Computed values

crystal, space group, case, theory, result, expt.
Mo2CGe, P-6m2, -, r2SCAN, elastic stiffness constant C13 176.2 GPa; elastic stiffness constant C33 495.9 GPa; elastic stiffness constant C44 196.6 GPa; Drude plasma energy ħω_p averaged over directions 4.090 eV; ab-plane unscreened plasma frequency 3.492 eV; c-axis Drude plasma frequency 5.079 eV, -
HfMoN, P3m1, -, r2SCAN, elastic stiffness constant C13 150.1 GPa; elastic stiffness constant C33 446.6 GPa; elastic stiffness constant C44 103.8 GPa; Drude plasma energy ħω_p averaged over directions 4.601 eV; ab-plane unscreened plasma frequency 4.482 eV; c-axis Drude plasma frequency 4.829 eV, -
TaZrSi2, P4/mmm, -, PBEsol, elastic stiffness constant C13 39.43 GPa; elastic stiffness constant C33 361.6 GPa; elastic stiffness constant C44 27.99 GPa; Drude plasma energy ħω_p averaged over directions 4.326 eV; ab-plane unscreened plasma frequency 4.336 eV; c-axis Drude plasma frequency 4.308 eV, -
GeC, R-3m, -1.2% uniaxial strain along [0001], PBEsol, elastic stiffness constant C13 44.72 GPa; elastic stiffness constant C33 451.0 GPa; elastic stiffness constant C44 99.94 GPa; strain energy per atom 2.421 meV atom⁻¹; uniaxial stress (tension positive) -5.095 GPa; Poisson's ratio from the Hill-averaged bulk and shear moduli 0.188, -
MoW2, I4/mmm, -, LDA, "elastic stiffness constant C13 207.4 GPa; elastic stiffness constant C33 548.0 GPa; elastic stiffness constant C44 136.2 GPa; Poisson's ratio from the Hill-averaged bulk and shear moduli 0.300; speed of sound (longitudinal, polycrystalline) 5.549 km/s; transverse wave speed c_T in a polycrystalline solid 2.968 km/s", -
α-titanium, -, at a pressure of 5 GPa, PBEsol, "elastic stiffness constant C13 97.79 GPa; elastic stiffness constant C33 223.9 GPa; elastic stiffness constant C44 41.29 GPa; Poisson's ratio from the Hill-averaged bulk and shear moduli 0.348; speed of sound (longitudinal, polycrystalline) 6.312 km/s; transverse wave speed c_T in a polycrystalline solid 3.044 km/s", "Ti (P63/mmc) at ambient pressure: longitudinal speed of sound 6.07 km/s (polycrystal, 295 K), transverse speed of sound 3.125 km/s (polycrystal, 295 K); Ti (hcp, P63/mmc) at ambient pressure: C13 69 GPa (single crystal, 298 K), C44 46.7 GPa (single crystal, 298 K), Poisson's ratio 0.321; Ti (α, hexagonal close-packed, P63/mmc) at ambient pressure: C33 180.7 GPa (single crystal, 298 K, adiabatic)"
PdTi, P4/mmm, -, PBEsol, "elastic stiffness constant C13 139.8 GPa; elastic stiffness constant C33 277.0 GPa; elastic stiffness constant C44 91.77 GPa; Poisson's ratio from the Hill-averaged bulk and shear moduli 0.333; speed of sound (longitudinal, polycrystalline) 5.553 km/s; transverse wave speed c_T in a polycrystalline solid 2.781 km/s", -
TiNbCN, P3m1, -, PBEsol, elastic stiffness constant C13 171.5 GPa; elastic stiffness constant C33 615.1 GPa; elastic stiffness constant C44 140.7 GPa; Drude plasma energy ħω_p averaged over directions 4.098 eV; ab-plane unscreened plasma frequency 4.124 eV; c-axis Drude plasma frequency 4.046 eV, -
ε-zirconium(II) hydride, I4/mmm, -, PBEsol, "elastic stiffness constant C13 113.8 GPa; elastic stiffness constant C33 158.9 GPa; elastic stiffness constant C44 36.34 GPa; Poisson's ratio from the Hill-averaged bulk and shear moduli 0.386; speed of sound (longitudinal, polycrystalline) 5.704 km/s; transverse wave speed c_T in a polycrystalline solid 2.459 km/s", -
HgCu2Ni, P4/mmm, -, PBEsol, "elastic stiffness constant C13 128.5 GPa; elastic stiffness constant C33 204.7 GPa; elastic stiffness constant C44 75.62 GPa; Poisson's ratio from the Hill-averaged bulk and shear moduli 0.335; speed of sound (longitudinal, polycrystalline) 4.394 km/s; transverse wave speed c_T in a polycrystalline solid 2.189 km/s", -
Al2AsSb, P-4m2, -, PBEsol, "elastic stiffness constant C13 46.24 GPa; elastic stiffness constant C33 92.39 GPa; elastic stiffness constant C44 42.67 GPa; Poisson's ratio from the Hill-averaged bulk and shear moduli 0.270; H_V (empirical estimate) 5.072 GPa; speed of sound (longitudinal, polycrystalline) 5.149 km/s", -
L10 CuAu, -, -, PBEsol, "elastic stiffness constant C13 157.9 GPa; elastic stiffness constant C33 190.9 GPa; elastic stiffness constant C44 69.22 GPa; Poisson's ratio from the Hill-averaged bulk and shear moduli 0.381; speed of sound (longitudinal, polycrystalline) 3.930 km/s; transverse wave speed c_T in a polycrystalline solid 1.723 km/s", -
Mo2Ti, I4/mmm, -, r2SCAN, elastic stiffness constant C13 121.6 GPa; elastic stiffness constant C33 337.0 GPa; elastic stiffness constant C44 70.36 GPa; Drude plasma energy ħω_p averaged over directions 6.144 eV; ab-plane unscreened plasma frequency 6.866 eV; c-axis Drude plasma frequency 4.356 eV, -
MoTiN2, P-6m2, -, PBEsol, elastic stiffness constant C13 194.4 GPa; elastic stiffness constant C33 600.7 GPa; elastic stiffness constant C44 153.2 GPa; Drude plasma energy ħω_p averaged over directions 3.857 eV; ab-plane unscreened plasma frequency 4.135 eV; c-axis Drude plasma frequency 3.230 eV, -
γ-titanium monoaluminide, -, -, PBEsol, "elastic stiffness constant C13 91.58 GPa; elastic stiffness constant C33 175.1 GPa; elastic stiffness constant C44 120.3 GPa; Poisson's ratio from the Hill-averaged bulk and shear moduli 0.254; speed of sound (longitudinal, polycrystalline) 7.391 km/s; transverse wave speed c_T in a polycrystalline solid 4.246 km/s", "TiAl (γ, P4/mmm): Poisson's ratio 0.238"
TaZrGe2, R-3m, -, PBEsol, elastic stiffness constant C13 121.8 GPa; elastic stiffness constant C33 178.4 GPa; elastic stiffness constant C44 111.3 GPa; Drude plasma energy ħω_p averaged over directions 4.210 eV; ab-plane unscreened plasma frequency 4.191 eV; c-axis Drude plasma frequency 4.249 eV, -